Calculated properties

Q: What does hybrid DFT (HSE06) give for Pr₄N₂Se₃ (C2/c) (remark: 4f levels left out)?
A: The calculated E_gap is 2.1 eV.

Task: estimate the DFT (r2SCAN) result for RbAu (rubidium auride) (Pm-3m).
Answer: mean atomic volume 34 Å3/atom
In the lab, RbAu (Pm-3m) shows a volume of 34.64 Å³/atom (diffraction).

Q: What does DFT (PBE) give for α-CsCrI3 (P63/mmc)?
A: The enthalpy of formation is -0.8 eV/atom.

Q: What does hybrid DFT (HSE06) give for Ca4PtP2 (R-3m)?
A: The calculated E_gap is 0.6 eV.

Task: estimate the r2SCAN+rVV10 result for Y₂CSe (R-3m).
Answer: mean atomic volume 20 Å3/atom

Q: What does DFT (r2SCAN) give for U₃Cu₄Ge₄ (Immm)?
A: The enthalpy of formation is -0.4 eV/atom.

Task: estimate the r2SCAN+U result for BaV₂O₅(OH) (P1).
Answer: site magnetic moment (max.) 0.68 Bohr magnetons and magnetization 0.00 T

Q: What does r2SCAN+U give for CoO₂H (cobalt(III) oxyhydroxide) (R-3m)?
A: The bulk modulus is 234 GPa.